Calculated properties

tetragonal CoSi₂ (I4/mcm) (under 6 GPa pressure) was studied in GFN1-xTB (tight binding), where its average volume per atom equals 12.6 Å3/atom. Measurements on CoSi2 (Fm-3m) at ambient pressure find a volume of 12.87 Å³/atom (diffraction).
Within r2SCAN+D4, BaGa2B2O7 (R32) is found to have an average volume per atom of 15.6 Å3/atom. Measurements on BaGa2B2O7 (Cmcm) find a volume of 12.36 Å³/atom (diffraction).
Within HSE06, orthorhombic Ga₅AlP₄Sb₂ (Pmm2) ((001) in-plane biaxial strain of -0.75%) is found to have an average volume per atom of 22.8 Å3/atom.
Within OFR2, Ta2Si (I4/mcm) (+1.2% uniaxial strain along [100]) is found to have an average volume per atom of 15.9 Å3/atom.
monoclinic In₂Ga₂Te₅Se (Cm) was studied in rVV10, where its average volume per atom equals 32.4 Å3/atom.
cubic Ag₃VSe₄ (P4̄3m) was studied in PBEsol, where its average volume per atom equals 27.5 Å3/atom.
Within PBEsol, monoclinic Ca₂LaBiO₆ (C2/m) is found to have an average volume per atom of 15.0 Å3/atom.
Within r2SCAN+D3(BJ), beta-InSe (P6₃/mmc) is found to have an average volume per atom of 29.7 Å3/atom.